InBiO2 (space group R-3m) was studied in r2SCAN meta-GGA, where its density of states within about 0.2 eV of the Fermi level equals 0.132 states/eV per atom.

Within r2SCAN meta-GGA, MoP (space group P-6m2) (+1% biaxial strain in the (11-20) plane) is found to have a volume of 15 Å³ per atom. In the lab, unstrained MoP (P-6m2) shows a volume of 14.35 Å³/atom (diffraction).

ClFeKO6 (space group P312) was studied in r2SCAN+rVV10 (remark: doubtful), where its hole mass (harmonic mean over directions) equals 2.053 m_e.

Within HISS, Al4NiRhRu2 (space group Pmm2) (-2% uniaxial strain along [100]) is found to have a volume of 13 Å³ per atom.